DFT results

| Compound | Space group | System | Method | Remark | Result | experiment |
|---|---|---|---|---|---|---|
| NaGaSe2 | #122 | - | MS2 | doubtful: it includes the strain energy of another functional's geometry | formation energy -0.91 eV per atom | - |
| CGeSi3 | #160 | - | DFT (PBEsol) | - | volume 16.2 Å³ per atom | - |
| HfNi4 | #87 | - | rev-vdW-DF2 | - | formation energy -0.34 eV per atom | - |
| Ca2Cu2AsSb | #187 | -2.4% (10-10) biaxial strain | optB86b-vdW | - | density of states within about 0.2 eV of the Fermi level 0.160 states/eV per atom | - |
| Cd5Sn3Se8 | #166 | +3% (0001) biaxial strain | DFT (r2SCAN) | - | lowest optical phonon at the zone centre (negative if imaginary) 23.87 cm⁻¹ | - |
| Sc4InAlN6 | #38 | - | hybrid DFT (HSE06) | - | formation energy -1.48 eV per atom | - |
| PbAg2SiSTe3 | #8 | - | r²SCAN+rVV10 | doubtful | hole mass (harmonic mean over directions) 0.422 m_e | - |
| Sn5Ge2Si3 | #160 | - | DFT (r2SCAN) | - | lowest optical phonon at the zone centre (negative if imaginary) 31.01 cm⁻¹ | - |
| 3R-LaCuO2 | - | ε_[11-20] = +2%, uniaxial | DFT (PBEsol) | without LO-TO splitting | highest zone-center phonon 647 cm⁻¹ | unstrained LaCuO2 (3-layer polytype, R-3m): highest zone-centre phonon 652 cm⁻¹ (powder, Raman) |
| Ga3VO7 | #160 | - | mTASK | doubtful | electron effective mass 5.75 electron masses | - |
| YNiB2 | #38 | - | HISS | - | calculated band gap 0.00 eV | - |
| In2GaAlSb2AsP | Cm | - | vdW-DF | - | volume 30.8 Å³ per atom | - |